Task: estimate the r2SCAN meta-GGA result for Mg2Sn2GeO8 in C2.
Answer: lattice constant a 10.07 Å, lattice constant b 5.936 Å, lattice constant c 5.221 Å, density 5.303 g/cm³, mean distance to the nearest neighbour 1.969 Å and β of the conventional cell 102.3 °

Q: What does r2SCAN+D3(BJ) give for Tl3Ga3S3Te2Se in P31m?
A: The lattice constant a is 6.811 Å, the lattice constant c is 8.315 Å, the density is 6.226 g/cm³ and the mean distance to the nearest neighbour is 2.565 Å.

Q: What does r2SCAN meta-GGA give for GaAl3N4 in Cm (-1.5% isotropic strain within the (001) plane)?
A: The lattice constant a is 11.27 Å, the lattice constant b is 3.078 Å, the lattice constant c is 5.432 Å, the density is 4.111 g/cm³, the mean distance to the nearest neighbour is 1.880 Å and the shortest distance from Ga to its first shell of neighbours is 1.923 Å.

Task: estimate the r2SCAN meta-GGA result for Ga2PN in P4/mmm (-1.2% isotropic strain within the (001) plane).
Answer: lattice constant a 3.316 Å, lattice constant c 4.765 Å, density 5.844 g/cm³, mean distance to the nearest neighbour 2.345 Å, shortest distance from P to its first shell of neighbours 2.345 Å and longest distance from P to its first shell of neighbours 2.382 Å

Task: estimate the DFT (PBEsol) result for Sc3In2N5 in C2/m.
Answer: lattice constant a 10.57 Å, lattice constant b 3.229 Å, lattice constant c 7.876 Å, density 6.160 g/cm³, mean distance to the nearest neighbour 2.231 Å and β of the conventional cell 119.4 °

Task: estimate the HSE06 hybrid DFT result for CdGeP2 chalcopyrite (-1% isotropic strain within the (110) plane).
Answer: lattice constant a 5.754 Å, lattice constant c 10.73 Å, density 4.618 g/cm³, mean distance to the nearest neighbour 2.380 Å, shortest distance from Ge to its first shell of neighbours 2.323 Å and longest distance from Ge to its first shell of neighbours 2.331 Å
In experiments on unstrained CdGeP2 (I-42d), a = 5.74 Å. In experiments on unstrained CdGeP2 (chalcopyrite, I-42d), the density is 4.48 g/cm³.

Q: What does r2SCAN meta-GGA give for Sn5GeSi4C2 in Cm (-1% isotropic strain within the (001) plane)?
A: The lattice constant a is 6.802 Å, the lattice constant b is 11.64 Å, the lattice constant c is 6.891 Å, the density is 5.178 g/cm³, the mean distance to the nearest neighbour is 2.167 Å and the shortest distance from Ge to its first shell of neighbours is 2.125 Å.

Q: What does r2SCAN meta-GGA give for MgCdPt2In2 in P-4m2 (-2% isotropic strain within the (001) plane)?
A: The lattice constant a is 4.413 Å, the lattice constant c is 6.490 Å, the density is 9.938 g/cm³, the mean distance to the nearest neighbour is 2.731 Å, the shortest distance from Cd to its first shell of neighbours is 2.763 Å and the longest distance from Cd to its first shell of neighbours is 2.763 Å.